Computed values

According to PET-MAD-S 1.6 (machine-learned potential), KSn3P3 (space group Pnma) has an atomic volume of 29.3 Å³ per atom.
According to PET-OMat-S (machine-learned potential), PtCoRuSi6 (space group I4mm, no. 107) has an atomic volume of 14.8 Å³ per atom.
According to r2SCAN, K2SnGeCl6 (space group Pm) (+1.5% biaxial strain in the (100) plane, other dimensions held) (remark: doubtful) has a hole conductivity effective mass (directional harmonic mean) of 0.966 m_0.
According to PBEsol, Zn2SiGeN4 (space group Pc) (-1% biaxial strain in the (001) plane) has a calculated bandgap of 2.80 eV.
As measured, LaBr3 (P63/m) has a band gap of 5.9 eV. At the PBE0 level, hexagonal LaBr3 shows a calculated bandgap of 5.34 eV.
Measurements on MoC (phase not stated) find a formation enthalpy of -28.5 kJ/mol, or -0.148 eV/atom (298.15 K). At the PBEsol level, gamma'-MoC (space group P6_3/mmc, no. 194) shows an enthalpy of formation of -0.12 eV atom⁻¹.
According to PBEsol, MoNbN2 (space group R-3m, no. 166) has an atomic volume of 10.2 Å³ per atom.
According to PBE, SnCdSSe (space group P4/mmm, no. 123) (under an applied pressure of 1 GPa) has a unit-cell parameter a of 4.096 Å, a cell length c of 5.663 Å, a calculated density of 5.979 g/cc, an average nearest-neighbor distance of 2.832 Å, a shortest center-to-vertex distance in the Sn coordination polyhedron of 2.832 Å and a longest Sn bond length in the first coordination shell of 2.897 Å.
According to PBE+D3, an ultrathin sheet of Bi2Te2Se (-0.75% in-plane biaxial strain) has a CBM effective mass of 0.10 m_0.
According to GFN1-xTB (tight binding), SnSi3C4 (space group Amm2, no. 38) has a bulk modulus B of 194 GPa.
When unstrained HfSe2 (P-3m1) is measured, the band gap is 1.1 eV. According to LDA, 1T-HfSe2 (space group P-3m1) (+0.75% biaxial strain in the (0001) plane) (remark: doubtful: the gap is so narrow that the bands may be crossed or inverted) has a calculated bandgap of 0.10 eV.
Measurements on ZrS2 (P-3m1) find a highest zone-centre phonon of 335 cm⁻¹ (Raman at room temperature). According to PBE+D3(BJ), ZrS2 (space group P-3m1, no. 164) (remark: without LO-TO splitting) has a highest optical phonon frequency at Γ of 324 cm^-1.
At the r²SCAN+rVV10 level, Pb2ZrTiO6 (space group Pmm2) (remark: doubtful) shows a CBM effective mass of 1.10 m_0.
According to MS2, InGaP2 (space group Aem2) (remark: doubtful: it includes the strain energy of another functional's geometry) has an enthalpy of formation of -0.31 eV atom⁻¹.
In the lab, NaBr (Fm-3m) shows a volume of 26.64 Å³/atom (diffraction). According to PBEsol, rock-salt NaBr (space group Fm-3m) has an atomic volume of 26.1 Å³ per atom.
At the PBE level, MgZnO2 (space group P3m1) shows a static relative permittivity of 7.9.
At the MACE-MPA-0 (machine-learned potential) level, LiAuSb (space group P4/nmm) shows an atomic volume of 23.1 Å³ per atom.
At the rev-vdW-DF2 level, CuGe2Sn3O6 (space group P4mm, no. 99) shows an atomic volume of 16.1 Å³ per atom.
According to PBE, CoIr (space group R-3m, no. 166) has an atomic volume of 12.9 Å³ per atom.
At the r2SCAN level, W2Nb (space group I4/mmm, no. 139) (under biaxial strain of +0.8% in the (001) plane) shows a density of states within about 0.2 eV of the Fermi energy of 0.401 states/eV per atom.
According to rev-vdW-DF2, HfRe2 (space group P63/mmc) has a density of states within about 0.4 eV of the Fermi energy of 0.867 states/eV per atom.
According to optB88-vdW, AlNiLa2O6 (space group C2/m, no. 12) has a largest local spin magnetic moment μ_spin of 0.751 μB.
According to PBE+D3(BJ), ZrMgO3 (space group P4mm, no. 99) has an enthalpy of formation of -2.84 eV atom⁻¹.
At the PBEsol level, cristobalite-type BPO4 (space group I-4) (on the lattice of BAsO4) shows a calculated min. direct gap of 7.010 eV.
At the r2SCAN level, V2AgSb3 (space group P-4m2, no. 115) (at the lattice parameters of AgHf2Sb3) (remark: doubtful) shows a density of states within about 0.2 eV of the Fermi energy of 0.654 states/eV per atom and a spin polarization near the Fermi level of 25.79 %.
According to PBEsol, Ge3Si3N8 (space group R3) (-2.4% biaxial strain in the (10-10) plane) has a calculated bandgap of 3.19 eV.
According to MACE-MPA-0 (machine-learned potential), Fe3CoB4 (space group Pm, no. 6) has an enthalpy of formation of -0.38 eV atom⁻¹.
At the PET-OMat-S (machine-learned potential) level, Ti3WHfC5 (space group R3m, no. 160) shows a bulk modulus B of 266 GPa.
Experimentally, FePt (P4/mmm) has an ordered moment of 2.8 μB (for Fe, by neutron diffraction, on a bulk sample). According to PBEsol, L10 FePt (space group P4/mmm, no. 123) (under an applied pressure of 1.5 GPa) has a density of states within about 0.4 eV of the Fermi energy of 1.143 states/eV per atom and a largest local spin magnetic moment μ_spin of 2.893 μB.
At the PBE+U level, Cr2NiP2O10 (space group P2_1/c, no. 14) shows an atomic volume of 11.4 Å³ per atom.
According to LDA, SnGe2 (space group C2/m) (+3% biaxial strain in the (001) plane) has a density of states within about 0.2 eV of the Fermi energy of 0.085 states/eV per atom.
According to PBEsol, AlIn2As3 (space group I-4m2, no. 119) has a c33 of 85.74 GPa, a c44 of 39.57 GPa, a Hill-averaged Poisson ratio of 0.287, an empirically estimated Vickers hardness of 4.568 GPa, an isotropic aggregate VP of 4.471 km/s and a polycrystalline transverse sound velocity of 2.444 km/s.